Computed values

Ag2CuSn [P4/mmm] (on the lattice of Pd2CuSn) was studied in r²SCAN, where its mean nearest-neighbour distance equals 2.772 angstrom and its average of the 12 shortest interatomic distances from the Ag site equals 2.791 angstrom.
Within BLYP, PdHf5 [P4/mmm, tetragonal] is found to have a mean density of states in a window of roughly ±0.2 eV centred on E_F of 1.077 states/eV per atom.
Within HSE, Li2ZrF6 [P-31m] is found to have a calculated bandgap energy of 9.15 eV.
Within SOGGA, LaReSi2 [Cmcm] is found to have a mean density of states in a window of roughly ±0.2 eV centred on E_F of 0.569 states/eV per atom.
TlNa2PSe4 [I-42m, tetragonal] was studied in DD-RSH-CAM, where its calculated bandgap energy equals 3.25 eV.
LaSc5N6 [P-3m1] was studied in HSE, where its formation energy from the elements equals -1.86 eV/atom.
Within r²SCAN, IrAl2 [C2/m, monoclinic] is found to have a volume per atom of 14.5 Å3/atom.
Al2Pt2LaIn [P-3m1, trigonal] was studied in rev-vdW-DF2, where its C33 equals 116.6 GPa, its C44 equals 39.93 GPa, its ν_VRH equals 0.334, its polycrystalline longitudinal sound velocity equals 4.079 km/s, its aggregate shear-wave velocity V_S equals 2.039 km/s and its θ_D from elastic constants equals 249.5 K.
Zr2N2S [I4/mmm, tetragonal] was studied in HSE12, where its calculated bandgap energy equals 2.46 eV. Experiment gives Zr2N2S (P63/mmc) an optical gap of 2.9 eV (film, nanostructure, 99 nm, ellipsometry).
Within GGA-PBEsol, Ti4SiN3 [R-3m, rhombohedral] (remark: without LO-TO splitting) is found to have a highest phonon wavenumber at q = 0 (without LO–TO splitting) of 609 1/cm.
Within GGA-PBEsol, GaHg2AgSe3S [Cm, monoclinic] is found to have an arithmetic mean of the Voigt and Reuss shear moduli of 16.60 GPa, a VRH Young's modulus of 45.35 GPa, a frequency of the highest optical mode at Γ in the computed cell of 310.5 1/cm, an energy of mixing ΔE_mix (reference states: AgHg2GaSe4 and AgHg2GaS4, both in space group I-42m) of 2.154 meV atom⁻¹, a ν_VRH of 0.366 and a polycrystalline longitudinal sound velocity of 3.378 km/s.
Within r2SCAN+rVV10, RuNiZn2 [P4/mmm] is found to have a calculated bandgap energy of 0.00 eV.
Within optPBE-vdW, ordered In0.2Ga0.6Al0.2P [R3m, rhombohedral] is found to have a volume per atom of 22.2 Å3/atom.
Within r²SCAN, ScInO3 [Pmn21] is found to have a m_e* of 0.35 m₀.
cubic CdO2 [Pa-3, cubic] was studied in r²SCAN, where its ε_s equals 9.2.
Within PBEsol+DMFT, PtRh2Co [I-4m2, tetragonal] is found to have a long-time d-shell moment in the paramagnet (maximum over sites) of 1.341 μB, a maximum equal-time d-shell moment of 1.842 μB and a quasiparticle mass renormalisation of 2.322.
Within r²SCAN, Pd2Nb3Hf3 [Immm, orthorhombic] is found to have a mean density of states in a window of roughly ±0.4 eV centred on E_F of 0.827 states/eV per atom and a frequency of the highest optical mode at Γ in the computed cell of 216.3 1/cm.
Within r2SCAN+rVV10, NiCuGa [Amm2] is found to have a mean density of states in a window of roughly ±0.2 eV centred on E_F of 0.363 states/eV per atom.
V2ScLuO8 [I-4m2, tetragonal] was studied in r²SCAN, where its volume per atom equals 12.2 Å3/atom.
Within HSE, Ni3Sr2 [P-3m1, trigonal] is found to have a mean density of states in a window of roughly ±0.2 eV centred on E_F of 0.624 states/eV per atom, an arithmetic mean of the Voigt and Reuss shear moduli of 17.02 GPa, a VRH Young's modulus of 44.37 GPa, a C11 of 112.3 GPa, a C12 of 41.85 GPa and a C13 of 4.24 GPa.
Within rVV10, AuCuLa10 [I4/mmm, tetragonal] (remark: doubtful: it includes the strain energy of another functional's geometry) is found to have a formation energy from the elements of -0.15 eV/atom.
ReBa2H7 [Cm, monoclinic] ((001) in-plane biaxial strain of -1.6%) was studied in GGA-PBEsol, where its strain energy equals 1.661 meV atom⁻¹ and its mean biaxial stress (tension positive) equals -1.205 GPa.
Within MS1, ordered Ba2Sn0.5Si0.5S4 [Pm, monoclinic] is found to have a formation energy from the elements of -1.67 eV/atom.
Sn4AuCuMg2Ba4 [Imm2, orthorhombic] was studied in SOGGA11, where its calculated bandgap energy equals 0.00 eV.